First-principles data

We ran the bands' velocities (r2SCAN, with PBEsol's spin-orbit correction) on Hf3Pd4Ge4 (space group Immm) and found that its unscreened free-carrier plasma energy (r2SCAN meta-GGA, any SOC correction included) is 1.89 eV.

When MnGa2S4 (space group I-4) is calculated with hybrid DFT (HSE06), the calculated bandgap is 3.52 eV. When MnGa2S4 (I-4) is measured, the band gap is 3.75 eV (single crystal, along c, spectroscopic ellipsometry).

When Sc4Ge3O12 (space group P-1) is calculated with DFT (r2SCAN), the calculated density is 4.96 g/cm³, the formation energy ΔE_cp relative to the most competing phases is 76 meV per atom and the cohesive energy (E_coh) is 6.10 eV/atom.

We ran DFT (r2SCAN) on the (110) surface of Ni3V2O8 (space group Cmce) and found that its VBM depth below vacuum is 7.19 eV.

When Nb2In4C5 (space group R-3m) is calculated with DFT (r2SCAN), the B_0 is 124 GPa.

We ran DFT (r2SCAN) on Fe3Pt4Ga (space group P4/mmm) and found that its calculated density is 14.97 g/cm³, its formation energy ΔE_cp relative to the most competing phases is 24 meV per atom, its cohesive energy (E_coh) is 5.34 eV/atom and its N(E_F) is 0.48 per eV per atom.

When the (0001) facet of Ti4SnN3 (space group P63/mmc) is calculated with DFT (r2SCAN), the WF is 4.85 eV.

We ran DFT (r2SCAN) on Sr2LaCu4O8 (space group Cmmm) and found that its formation energy is -1.88 eV/atom.